Simulation summary

Crystal	Space group	System	experimental value	Theory	Result
HfSi<sub>4</sub>C<sub>3</sub>Ge<sub>2</sub>	#160	-	-	rev-vdW-DF2	density 5.490 g/cm^3; average nearest-neighbour interatomic distance 2.102 Å; a 3.069 Å; unit-cell edge length c 52.52 Å; average first-shell bond length around the Hf site 2.169 Å
Zn3Cd3STe5	Pmmm	-	-	DFT (PBE)	density 6.594 g/cm^3; average nearest-neighbour interatomic distance 2.858 Å; a 4.039 Å; length of lattice vector b 5.957 Å; unit-cell edge length c 12.60 Å; average Zn-site bond length (6 nearest neighbors) 2.936 Å
C<sub>5</sub>Si<sub>7</sub>	#156	-	-	DFT (PBE)	density 3.015 g/cm^3; average nearest-neighbour interatomic distance 1.894 Å; a 2.902 Å; unit-cell edge length c 19.38 Å; average C-site bond length (4 nearest neighbors) 1.795 Å
NbWSi	#189	-	-	DFT (PBEsol)	density 11.12 g/cm^3; average nearest-neighbour interatomic distance 2.553 Å; a 6.904 Å; unit-cell edge length c 3.309 Å; average W-site bond length (12 nearest neighbors) 2.814 Å
zinc tin arsenide	#160	-	ZnSnAs2 (I-42d): density = 5.53 g/cm³ (298 K, pycnometry)	DFT (PBE)	density 5.291 g/cm^3; average nearest-neighbour interatomic distance 2.539 Å; a 4.204 Å; unit-cell edge length c 20.54 Å; shortest interatomic distance involving Sn 2.607 Å
V5O12	C2	-	-	DFT (PBE)	density 3.012 g/cm^3; average nearest-neighbour interatomic distance 1.701 Å; a 10.04 Å; length of lattice vector b 8.767 Å; unit-cell edge length c 5.955 Å; interaxial angle β in the conventional cell 110.1 degrees
La<sub>2</sub>RuAlO<sub>6</sub>	#225	-	-	DFT-LDA	density 7.538 g/cm^3; average nearest-neighbour interatomic distance 2.024 Å; a 7.619 Å; average Al-site bond length (6 nearest neighbors) 1.840 Å
In<sub>2</sub>Sb<sub>2</sub>SeTe<sub>5</sub>	#8	-	-	PBE+D3(BJ)	density 6.573 g/cm^3; average nearest-neighbour interatomic distance 2.851 Å; a 15.56 Å; length of lattice vector b 4.137 Å; unit-cell edge length c 9.445 Å; interaxial angle β in the conventional cell 98.56 degrees
Sr<sub>2</sub>TiRuO<sub>6</sub>	#87	-	-	DFT (PBE)	density 5.673 g/cm^3; average nearest-neighbour interatomic distance 2.111 Å; a 5.573 Å; unit-cell edge length c 7.919 Å; average Ti-site bond length (6 nearest neighbors) 1.968 Å
cubic BZO	-	+1.2% uniaxial strain parallel to [001]	unstrained BaZrO3 (cubic perovskite, Pm-3m): density = 6.24 g/cm³	DFT (PBEsol)	density 6.196 g/cm^3; average nearest-neighbour interatomic distance 2.269 Å; smallest first-neighbour distance of zirconium 2.090 Å; distance from Zr to its farthest first-shell neighbor 2.120 Å; mean strain normal to the load axis -0.241 %
silicon	#12	at 10 GPa	Si (Fd-3m) at ambient pressure: density = 2.33 g/cm³ (bulk)	DFT (PBE)	density 3.225 g/cm^3; average nearest-neighbour interatomic distance 2.469 Å; shortest interatomic distance involving Si 2.469 Å
In<sub>5</sub>Sc<sub>3</sub>N<sub>8</sub>	#111	-	-	DFT (PBEsol)	density 5.678 g/cm^3; average nearest-neighbour interatomic distance 2.114 Å; a 4.952 Å; unit-cell edge length c 9.793 Å
NaBiSe<sub>2</sub>	#166	-	NaBiSe2 (NaCl type, disordered cations, Fm-3m): density = 6.4 g/cm³ (powder, pycnometer)	DFT (PBEsol)	density 6.133 g/cm^3; average nearest-neighbour interatomic distance 2.958 Å; a 4.168 Å; unit-cell edge length c 21.06 Å; average Bi-site bond length (6 nearest neighbors) 2.937 Å
AlB<sub>5</sub>Sb<sub>6</sub>	#6	-	-	rev-vdW-DF2	density 5.599 g/cm^3; average nearest-neighbour interatomic distance 2.316 Å; a 6.657 Å; length of lattice vector b 3.803 Å; unit-cell edge length c 9.758 Å; interaxial angle β in the conventional cell 103.0 degrees
TiMoS<sub>5</sub>	#31	at 2 GPa	-	DFT (PBEsol)	density 3.542 g/cm^3; average nearest-neighbour interatomic distance 2.206 Å; smallest first-neighbour distance of sulfur 2.071 Å; distance from S to its farthest first-shell neighbor 2.399 Å; relative volume variation -10.88 %
In2AsP	P3m1	-	-	DFT (PBEsol)	density 5.196 g/cm^3; average nearest-neighbour interatomic distance 2.578 Å; a 4.231 Å; unit-cell edge length c 20.75 Å; average In-site bond length (4 nearest neighbors) 2.592 Å
zirconium mononitride	#194	-	ZrN (NaCl type, Fm-3m): density = 7.349 g/cm³ (X-ray density)	r2SCAN meta-GGA	density 7.240 g/cm^3; average nearest-neighbour interatomic distance 2.295 Å; a 3.187 Å; unit-cell edge length c 5.488 Å; average Zr-site bond length (6 nearest neighbors) 2.295 Å
Pb<sub>2</sub>GeSn	#187	-	-	DFT (PBEsol)	density 7.596 g/cm^3; average nearest-neighbour interatomic distance 2.794 Å; a 4.127 Å; unit-cell edge length c 17.96 Å; average Pb-site bond length (4 nearest neighbors) 3.167 Å
Pt4SiGe3	Pm	-	-	DFT (PBE)	density 12.91 g/cm^3; average nearest-neighbour interatomic distance 2.486 Å; a 5.800 Å; length of lattice vector b 3.715 Å; unit-cell edge length c 6.128 Å; interaxial angle β in the conventional cell 90.20 degrees
B<sub>3</sub>AsSb<sub>2</sub>	#119	-	-	r2SCAN meta-GGA	density 5.836 g/cm^3; average nearest-neighbour interatomic distance 2.192 Å; a 3.607 Å; unit-cell edge length c 15.34 Å; average B-site bond length (4 nearest neighbors) 2.212 Å
Sn<sub>2</sub>TaSe<sub>3</sub>Te<sub>3</sub>	#156	-	-	PBE+D3(BJ)	density 7.337 g/cm^3; average nearest-neighbour interatomic distance 2.765 Å; a 3.791 Å; unit-cell edge length c 18.88 Å; average Ta-site bond length (6 nearest neighbors) 2.737 Å
cadmium sulphide	#160	-	CdS (P63mc): density = 4.82 g/cm³ (300 K)	DFT (PBE)	density 4.588 g/cm^3; average nearest-neighbour interatomic distance 2.570 Å; a 4.199 Å; unit-cell edge length c 82.19 Å; average Cd-site bond length (4 nearest neighbors) 2.570 Å
InAgCu<sub>2</sub>	#164	-	-	DFT (PBEsol)	density 9.270 g/cm^3; average nearest-neighbour interatomic distance 2.683 Å; a 2.929 Å; unit-cell edge length c 8.435 Å; average In-site bond length (12 nearest neighbors) 2.836 Å
CdPdO<sub>2</sub>	#123	-	-	DFT (PBEsol)	density 8.514 g/cm^3; average nearest-neighbour interatomic distance 2.137 Å; a 4.020 Å; unit-cell edge length c 3.027 Å; average Cd-site bond length (8 nearest neighbors) 2.516 Å
InPb<sub>2</sub>VO<sub>6</sub>	#38	-	-	DFT-LDA	density 8.239 g/cm^3; average nearest-neighbour interatomic distance 1.949 Å; a 7.521 Å; length of lattice vector b 5.912 Å; unit-cell edge length c 6.130 Å; average In-site bond length (6 nearest neighbors) 2.149 Å
In3B2As2Sb3	R3m	-	-	DFT (PBE)	density 5.458 g/cm^3; average nearest-neighbour interatomic distance 2.486 Å; a 4.179 Å; unit-cell edge length c 53.18 Å; average B-site bond length (4 nearest neighbors) 2.398 Å
CdLu2S4	Fd-3m	-	density = 5.85 g/cm³ (spinel), a = 11 Å (spinel)	DFT (PBEsol)	density 5.967 g/cm^3; average nearest-neighbour interatomic distance 2.559 Å; a 10.96 Å; average Cd-site bond length (4 nearest neighbors) 2.520 Å
Li<sub>2</sub>RhGa	#216	-1.5% biaxial strain parallel to (001)	-	DFT (PBEsol)	density 6.050 g/cm^3; average nearest-neighbour interatomic distance 2.553 Å; smallest first-neighbour distance of lithium 2.553 Å; distance from Li to its farthest first-shell neighbor 2.553 Å; perpendicular strain ε<sub>⊥</sub> along the (001) normal 2.013 %
In<sub>4</sub>AlP<sub>3</sub>Sb<sub>2</sub>	#160	-	-	DFT (PBEsol)	density 4.916 g/cm^3; average nearest-neighbour interatomic distance 2.577 Å; a 4.267 Å; unit-cell edge length c 52.86 Å; average Al-site bond length (4 nearest neighbors) 2.565 Å
CsCl-type cesium iodide	-	-	density = 4.529 g/cm³ (CsCl type, 295 K, X-ray), a = 4.56 Å (CsCl type (B2), 298 K)	DFT (PBE)	density 4.234 g/cm^3; average nearest-neighbour interatomic distance 4.045 Å; a 4.671 Å; average Cs-site bond length (8 nearest neighbors) 4.045 Å
2H-copper scandium oxide	-	-	a = 3.216, c = 11.407 Å (100 K, diffraction)	DFT (PBE)	density 4.479 g/cm^3; average nearest-neighbour interatomic distance 1.912 Å; a 3.244 Å; unit-cell edge length c 11.43 Å; average Sc-site bond length (6 nearest neighbors) 2.132 Å
CaGe6N8	Imm2	-	-	r2SCAN meta-GGA	density 4.775 g/cm^3; average nearest-neighbour interatomic distance 1.866 Å; a 8.307 Å; length of lattice vector b 9.670 Å; unit-cell edge length c 5.090 Å; average Ca-site bond length (2 nearest neighbors) 2.381 Å